Calculated properties

Compound; Symmetry; System; Method; Remark; Result; lab value
AuCu3Zn4; P4/mmm; -; DFT (r2SCAN); -; "lattice constant a 3.872 Å; lattice constant c 7.091 Å; density 10.14 g/cm³; mean distance to the nearest neighbour 2.592 Å"; -
nickel monoaluminide; Pmmn; -; PET-MAD-S 1.6 (machine-learned potential); without LO-TO splitting; top optical phonon 365 cm⁻¹; -
Zn2Al intermetallic; P-3m1; -; DFT (r2SCAN); -; "Drude plasma energy (mean over directions) 9.248 eV; Drude plasma energy (in the basal plane) 9.886 eV; Drude plasma energy (along c) 7.818 eV; resistivity times mean free path, ρλ (in the basal plane) 7.646 10⁻¹⁶ Ω m²"; -
CsKNa2Te2; P4mm; -1.2% biaxial strain in the (110) plane; PET-OMat-S (machine-learned potential); -; lowest optical phonon at the zone centre (negative if imaginary) 47.81 cm⁻¹; -
Ag2Sn3 intermetallic; P-3m1; -; RPA@r²SCAN; -; energy of formation 0.15 eV per atom; -
fcc calcium metal; Fm-3m; -1.5% [111] uniaxial strain; DFT-PBEsol; -; volume 40.2 Å³ per atom; unstrained Ca (Fm-3m): volume = 43.63 Å³/atom (299 K, diffraction)
copper(I) dicyanamide; Cmcm; -; DFT (LDA); doubtful: it relaxed to a cell whose proportions differ from the given one's by over 8%; calculated smallest direct gap 1.927 eV; -
Sn2MoSiO6; R3; -; vdW-DF-cx; doubtful: it includes the strain energy of another functional's geometry; energy of formation -1.85 eV per atom; -
BaMgSn intermetallic; P4/nmm; -; optB88-vdW; -; density of states within about 0.2 eV of the Fermi level 0.155 states/eV per atom; -
potassium silver chloride (K4AgCl5); R-3m; -; SevenNet-l3i5 (machine-learned potential); -; "elastic constant C11 20.16 GPa; elastic constant C12 22.77 GPa; elastic constant C13 14.38 GPa; elastic constant C33 29.56 GPa; elastic constant C44 8.85 GPa"; -
MgSc2SiO6; R3; -; SevenNet-0 (machine-learned potential); -; "shear modulus (Hill average) 86.55 GPa; Young's modulus (Hill average) 222.3 GPa; elastic constant C11 333.9 GPa; elastic constant C12 156.5 GPa; elastic constant C13 94.71 GPa; elastic constant C33 231.3 GPa"; -
ordered Hf1.5Zr0.5Al; P-3m1; -; hybrid DFT (HSE06); doubtful: it includes the strain energy of another functional's geometry; energy of formation -0.32 eV per atom; -
K2MgGeSe3S; Cm; -; r²SCAN+rVV10; -; calculated band gap 2.48 eV; -
beryllium silver titanium oxide (BeAg2TiO4); I-42m; -; DFT-PBEsol; -; "lowest optical phonon at the zone centre (negative if imaginary) -28.27 cm⁻¹; mean electronic relative permittivity 5.526; long-wavelength refractive index (mean over directions) 2.351"; -
iodine(I) bromide; P2_1/c; -; DD-PBE0; -; calculated smallest direct gap 2.074 eV; -
L12 Pt3Pb; Pm-3m; -; hybrid DFT (HSE06); -; volume 17.0 Å³ per atom; volume = 16.71 Å³/atom (diffraction)
Ca4BiSeSI; I-4m2; -; DFT (LDA); -; volume 27.6 Å³ per atom; -
strontium magnesium copper silicide (SrMgCuSi2); I-4m2; with the lattice vectors of SrMgAuSi2; SG4; -; density of states within about 0.2 eV of the Fermi level 0.237 states/eV per atom; -
TaNbV intermetallic; Imma; -; PET-OMAD-S (machine-learned potential); -; "shear modulus (Hill average) 38.48 GPa; Young's modulus (Hill average) 107.4 GPa; highest zone-centre vibration of the computed cell 350.1 cm⁻¹; energy of mixing from TaV2 and TaNb2 in the Fd-3m structure 41.44 meV/atom; Poisson's ratio (Hill average) 0.396; longitudinal speed of sound in a polycrystal 4.505 km/s"; -
TiCu2Al; Fm-3m; -; optB88-vdW; -; volume 13.8 Å³ per atom; volume = 13.66 Å³/atom (diffraction)
potassium metaniobate; Amm2; -; revTPSS; -; volume 13.2 Å³ per atom; volume = 12.94 Å³/atom (diffraction)
ordered Cd0.25Zn0.75Te0.25S0.25Se0.5; Amm2; -; HISS+SOC; -; calculated band gap 1.17 eV; -
alpha-carbon monoxide; P2_13; 1.5 GPa; rVV10; without LO-TO splitting; top optical phonon 2109 cm⁻¹; CO (P213) at ambient pressure: highest zone-centre phonon = 2139 cm⁻¹ (Raman scattering)
Ti2CSi MAX phase; -; +0.5% biaxial strain parallel to (0001); DFT (r2SCAN); -; "lattice constant a 3.063 Å; lattice constant c 12.75 Å; density 4.355 g/cm³; mean distance to the nearest neighbour 2.261 Å; shortest distance from Si to its first shell of neighbours 2.682 Å; longest distance from Si to its first shell of neighbours 2.682 Å"; unstrained Ti2CSi (P63/mmc): a = 3.047, c = 12.804 Å (powder XRD)